Simulation summary

A neutral silicon antisite on the germanium site in rhombohedral Ge1 Si9 (R3m, rhombohedral) (Si-rich limit, 40-atom supercell) was studied in r²SCAN (remark: doubtful: it includes the strain energy of another functional's geometry), where its defect formation energy equals 0.05 eV.
A 2D slab of vulcanite (copper(II) telluride) (1 ML) was studied in PBEsol+D3(BJ), where its electronic density of states near the Fermi level (within about 0.2 eV) equals 0.316 states/eV per atom.
Within GGA-PBE, an orthorhombic Al1 As1 Ni2(010) slab (Pmc21, orthorhombic) (11.1 Å slab) is found to have a work function Φ of 4.70 eV.
tetragonal Al2 In1 N4 Sc1 (I-4, tetragonal) was studied in GGA-PBE, where its theoretical largest gap near EF equals 2.450 eV and its theoretical highest occupied to lowest unoccupied eigenvalue gap equals 2.450 eV.
tetragonal C1 N1 Zr2 (P4/mmm, tetragonal) was studied in r²SCAN, where its average volume per atom equals 12.6 Å³/atom.
The (11-20) surface of ZrTiN2 (P-6m2) (7.7 Å film) was studied in GGA-PBEsol, where its surface energy σ equals 2.93 J m-2.
Within SCAN, tetragonal copper mercury iodide (Cu2HgI4) (P-42m, tetragonal) (remark: doubtful: it includes the strain energy of another functional's geometry) is found to have a heat of formation of -0.37 eV atom⁻¹.
Within r²SCAN, orthorhombic Al4 As4 Ga2 P1 Sb1 (C222, orthorhombic) is found to have an average electron effective mass of 0.15 m₀.
Experiment gives SiO2 (amorphous) a mean surface energy of 0.27 J/m² (surface enthalpy). The (110) surface of stishovite (SiO2) (P42/mnm) (9.0 Å film) was studied in GGA-PBE, where its surface energy σ equals 1.17 J m-2.
monoclinic Ge1 Se2 Sn1 (P21/m, monoclinic) was studied in LDA, where its theoretical electronic band gap equals 0.47 eV.
In experiments on Ti2Ga (P63/mmc), the volume is 16.15 Å³/atom (diffraction). Ti2Ga (P63/mmc) was studied in PET-MAD-S 1.6 (machine-learned potential), where its average volume per atom equals 16.0 Å³/atom.
Experiment gives CdO (Fm-3m) a mean surface energy of 0.5 J/m² (rough surface enthalpy from heat of dissolution of powder, heat of solution calorimetry). Within GGA-PBE, a wurtzite cadmium(II) oxide(10-10) slab (P63mc, hexagonal) (9.3 Å slab) (remark: doubtful: it includes the strain energy of another functional's geometry) is found to have a surface energy σ of 0.91 J m-2.
Within GGA-PBEsol, a neutral cobalt antisite on the silicon site in cubic Co1 Ni3 Si8 (Pm-3m, cubic) (24-atom cell, chemical potentials of the pure elements) is found to have a defect formation energy of 0.96 eV.
The neutral sulfur vacancy in a sheet of zirconium(IV) sulfide (ZrS2) (36-atom supercell) was studied in HSE (remark: doubtful: the k-mesh, or the interpolation on it, may be too coarse), where its theoretical largest gap near EF equals 1.874 eV, its theoretical highest occupied to lowest unoccupied eigenvalue gap equals 0.179 eV, its total spin magnetic moment of the cell equals 0.000 μ_B and its maximum atom-resolved spin moment equals 0.000 μ_B.
tetragonal Hf1 O8 Zr3 (I-42m, tetragonal) was studied in r²SCAN (remark: doubtful), where its Zr–neighbour distance averaged over the 4 closest atoms equals 2.078 Å.
Within WC, trigonal Al1 Bi1 V1 (P3112, trigonal) (remark: doubtful: it includes the strain energy of another functional's geometry) is found to have a heat of formation of 0.20 eV atom⁻¹.